Simulation summary

| formula | symmetry | case | measured | functional | remark | result |
|---|---|---|---|---|---|---|
| YCu | Pm-3m | - | - | PET-OMat-S (machine-learned potential) | - | average volume per atom 21 Å³ per atom |
| Ta2NbN3 | P-6 | +1% biaxial strain in the (10-10) plane, other dimensions held | - | r²SCAN+rVV10 | doubtful | average DOS within approximately ±0.2 eV of the Fermi level 0.095 states/eV per atom |
| Zn2SiO4-II | - | -1.5% isotropic strain within the (001) plane | unstrained Zn2SiO4 (R-3): volume 12.42 Å³/atom (diffraction) | r2SCAN meta-GGA | - | average volume per atom 11 Å³ per atom |
| CdGeO2 | P4mm | under an applied pressure of 1 GPa | - | optB88-vdW | - | calculated energy gap 0.6 eV |